| Crystal | Symmetry | Case | Method | Mean atomic volume [Å³ per atom] | measured |
|---|---|---|---|---|---|
| Ca2MnO3 | P-3m1, no. 164 | - | HSE06 hybrid DFT | 12.8 | - |
| LiAgZnGeTe4 | I-4, no. 82 | - | MACE-MPA-0 (machine-learned potential) | 31.0 | - |
| MgSe2 | C2/m, no. 12 | - | PET-OMat-S (machine-learned potential) | 25.2 | - |
| LiO2Cl | Cmcm | at 1 GPa | HSE06+D3 | 13.3 | LiO2Cl (P42/ncm) at ambient pressure: volume 14.35 Å³/atom (293 K, diffraction) |
| Y2TeH4 | R-3m, no. 166 | - | AM05 | 13.3 | - |
| MgTe | Pmmn, no. 59 | - | r2SCAN meta-GGA | 35.9 | MgTe (P63mc): volume 33.00 Å³/atom (diffraction) |
| AgCuInGaTe4 | I-4, no. 82 | - | r2SCAN meta-GGA | 30.5 | - |
| TaPdS2 | R-3m, no. 166 | - | AM05 | 17.1 | - |
| Mo3Ir | Pm-3n | at 2.5 GPa | r2SCAN meta-GGA | 15.2 | - |
| CrCo2 | Fmmm | - | HSE06 hybrid DFT | 10.2 | - |
| Pd | Fm-3m, no. 225 | +1.5% biaxial strain parallel to (111) | rMS-RPBEl | 15.0 | unstrained Pd (Fm-3m): volume 14.75 Å³/atom (diffraction) |
| Nb3WO8 | Pm-3m, no. 221 | uniaxially strained by +2.4% along [111] | SevenNet-l3i5 (machine-learned potential) | 10.8 | - |
| RbKTl2Au4Te4 | C2/m, no. 12 | - | r2SCAN meta-GGA | 31.5 | - |
| CsNaLiF3 | I4mm | - | AM05 | 16.0 | - |
| TiAs2O6Cl2 | P-3, no. 147 | - | rVV10 | 19.9 | - |
| TiIr2In | Fm-3m, no. 225 | - | GAM | 16.1 | - |
| Al2WO6 | P-31m, no. 162 | -2.4% biaxial strain parallel to (0001) | r2SCAN meta-GGA | 9.0 | - |
| In3Ga5P2As6 | R3m, no. 160 | at p = 2 GPa | r2SCAN meta-GGA | 23.5 | - |
| V2Co | I4/mcm, no. 140 | - | r²SCAN-L | 12.5 | - |
| AlHf4N4 | I4/m, no. 87 | at p = 4 GPa | GAM | 12.2 | - |
| VMo7 | P4/mmm | - | HSE06 hybrid DFT | 15.1 | - |
| Hf2PdAl3 | R-3m | - | r2SCAN meta-GGA | 16.9 | - |
| Ca3EuSn8 | P-3m1, no. 164 | - | GGA-PBEsol | 29.4 | - |
| HfHgTe2 | R-3m | - | vdW-DF3-opt1 | 34.1 | - |
| LaRu2GeP | I4mm, no. 107 | +2% biaxial strain parallel to (001) | r²SCAN+D3(BJ)-ATM | 18.1 | - |
| SnSi | Cm, no. 8 | - | GFN1-xTB (tight binding) | 26.9 | - |
| delafossite PdCoO2 | R-3m, no. 166 | - | MACE-MPA-0 (machine-learned potential) | 11.0 | - |
| HfZr2Se6 | P-31m | - | SCAN+rVV10 | 25.5 | - |
| W2Mo2Si7Ge | I4mm, no. 107 | - | optB88-vdW | 14.1 | - |
| cubic perovskite BaSnO3 | - | - | MACE-MPA-0 (machine-learned potential) | 14.6 | volume 13.87 Å³/atom (diffraction) |
| Mg5Se2Te3 | I-4m2, no. 119 | - | GGA-PBEsol | 30.3 | - |
| Tl2KGaF6 | Fm-3m | - | SevenNet-l3i5 (machine-learned potential) | 18.0 | - |